Measurements on WO3 (P4/nmm) find a volume of 13.83 Å³/atom (diffraction). Calculations on WO3 [P4/nmm] with PET-MAD-S 1.6 (machine-learned potential) yield a volume per atom of 13.9 Å^3/atom. With PBE+U, we obtain for Na₆Ti₂MnF₁₈ [P3̄m1] a maximum local spin moment of 2.990 μ_B. Calculations on CdAs₂O₆ [P3̄1m] with vdW-DF yield a theoretical band gap E_g of 1.19 eV. Experiment gives CaS (Fm-3m) a smallest direct gap of 5.3 eV. With GW (G0W0 from PBE), we obtain for rock-salt CaS a theoretical minimum vertical band gap of 5.167 eV. Calculations on TiSnS₄ [Imma] with PBE+rVV10L yield a formation energy per atom of -0.85 eV atom⁻¹. Calculations on zircon-type ScPO₄ [I4₁/amd] (+1% biaxial strain in the (001) plane) with DFT-LDA (remark: doubtful) yield an effective mass of electrons of 4.05 m0. Calculations on WReS4 [P-6m2] with rev-vdW-DF2 yield a theoretical density of 7.761 g/cc, an average nearest-neighbor distance ⟨d_NN⟩ of 2.411 angstrom, a unit-cell parameter a of 3.173 angstrom, a unit cell dimension c of 12.23 angstrom and a ⟨d⟩ from the Re site to its 6 NNs of 2.404 angstrom. Calculations on La₂Co₃ [Cmce] (+3% uniaxial strain along [100], other dimensions held) with r2SCAN meta-GGA yield a magnetic moment of 0.68 μ_B/atom.